Simulation summary

1. ScCo2Al (Fm-3m, cubic): r2SCAN density 5.99 g/cm³, energy above competing phases 4 meV/atom, cohesive energy 4.69 eV/atom, states at Fermi level 0.30 per eV per atom
2. monoclinic WO2 (P2_1/c, monoclinic): HSE06 bulk modulus in HSE06 283 GPa, shear modulus in HSE06 135 GPa, Young's modulus in HSE06 350 GPa
3. TaN (P-6, hexagonal): r2SCAN net moment 0.00 μB per atom
4. fcc Hg, (100)-oriented surface: r2SCAN surface energy 0.18 J/m²
5. BaZr4N6 (P2/c, monoclinic): r2SCAN volume 15.6 Å³ per atom
6. Ag2ZnAlF7 (Imma): HSE06 calculated least direct gap 3.92 eV
7. CuGa7Al7BiAs16 (C2, monoclinic): HSE06 calculated band gap 0.00 eV
8. Na5O2(OH) (Cmc2_1, orthorhombic): r2SCAN+rVV10 bulk modulus 39 GPa
9. NiPd3Hg4 (P4/mmm, tetragonal): r2SCAN calculated band gap 0.00 eV
10. anti-Ruddlesden-Popper Sr4P2O (I4/mmm, tetragonal), (103)-oriented surface: r2SCAN+rVV10 surface energy 0.87 J/m²
11. Na2La2Ti3O10 (I4/mmm, tetragonal): r2SCAN volume 12.4 Å³ per atom [observed: volume 12.36 Å³/atom (diffraction)]
12. La2RuN3 (Immm), (103) surface: r2SCAN surface energy 1.38 J/m²